With HSE06 hybrid DFT, we obtain for monoclinic Ba3Sr3Ir3Al2Ga (space group Cm) (+1.6% [010] uniaxial strain) an atomic volume of 35.3 Å3/atom.

Calculations on Li2O (space group Fm-3m) with MACE-MPA-0 (machine-learned potential) yield an atomic volume of 8.4 Å3/atom. As measured, it has a volume of 8.23 Å³/atom (diffraction).

Calculations on tetragonal CaNiO2 (space group P4/mmm) with r2SCAN-L yield a DOS within ~0.2 eV of E_F of 0.523 states/eV per atom, a mean magnitude of the group velocity on the Fermi surface of 2.220 10⁵ m/s, a spin polarization ratio near the Fermi energy of -51.87 % and a maximum spin magnetic moment on a single atom of 0.192 μB.

Calculations on cubic MnPdNi4 (space group F-43m) (uudd state) with DFT-LDA yield a computed E_gap of 0.00 eV.

With r2SCAN meta-GGA, we obtain for monoclinic InAl2As3 (space group Cm) (Imm2 atomic arrangement) a median of the optical transition energies of 4.528 eV and an energy relative to the ordered Cc structure of 1.299 meV per atom.

Calculations on tetragonal TaRu5CoAl5 (space group I-4m2) with PET-OMat-S (machine-learned potential) yield a K_0 of 204 GPa.

Calculations on hexagonal Y2HfZrZn12 (space group P-6m2) with DFT (PBEsol) yield a formation energy per atom of -0.28 eV atom⁻¹.

With DFT (PBEsol), we obtain for trigonal CsCdInCl6 (space group P312) a computed direct gap E_g,dir of 3.650 eV.